Computed values

| Formula | Symmetry | Case | Functional | Energy of formation [eV/atom] | experiment |
|---|---|---|---|---|---|
| GaKO2 | Cmce | - | DFT (r2SCAN) | -2.00 | - |
| CoNaN | Cmcm | - | DFT (r2SCAN) | 0.04 | - |
| orthorhombic perovskite NiDyO3 | - | - | DFT (PBE) | -2.19 | - |
| ZnRhSi | Pnma | NM calculation | DFT (r2SCAN) | -0.50 | - |
| TcO(SO4) | C2/c | - | DFT (r2SCAN) | -1.36 | - |
| HgSe | R-3 | - | DFT (r2SCAN) | -0.20 | HgSe (F-43m): formation enthalpy -59.5 kJ/mol (298 K) |
| Cr3CsAs3 | P21/m | NM calculation | DFT (r2SCAN) | -0.19 | - |
| NbVO4H | Cc | - | r2SCAN+rVV10 | -2.40 | - |
| TlSe-type InTlSe2 | - | - | DFT (PBEsol) | -0.49 | - |
| ZnSr2O2Br2 | I4/mmm | - | HSEsol | -2.30 | - |
| Hf3BN | R-3m | - | DFT (r2SCAN) | -1.13 | - |
| AuK2H5 | P4/mmm | - | DFT (PBE) | -0.10 | - |
| RhEuSi | I41md | - | DFT (r2SCAN) | -0.80 | - |
| Cs2MgBrCl3 | Pnma | - | DFT (r2SCAN) | -2.18 | - |
| VNbF6 | I4/mmm | - | r2SCAN+U | -3.17 | - |
| UPS | P4/nmm | - | r2SCAN+rVV10 | -1.47 | - |
| Tl4CO3Cl2 | Amm2 | - | DFT (PBEsol) | -1.06 | - |
| Ba2(OH)4·3H2O | Pm | - | r2SCAN+rVV10 | -1.53 | - |
| BeLiBO3 | P-6c2 | - | DFT (r2SCAN) | -2.63 | - |
| Hg2Na2O3 | Imm2 | - | DFT (r2SCAN) | -0.92 | - |
| Sr4Mn2O7 | C2/m | - | DFT (r2SCAN) | -2.76 | - |
| WNiSi | Pnma | - | DFT (r2SCAN) | -0.35 | - |
| cubic SnNb3 | - | - | DFT (PBE) | -0.17 | NbSn0.3333 (alloy, Pm-3n): formation enthalpy -21.59 kJ/mol, or -0.1678 eV/atom (298 K, Knudsen effusion mass spectrometry at high temperature) |
| ThZrMn4 | Cmc21 | - | DFT (r2SCAN) | -0.05 | - |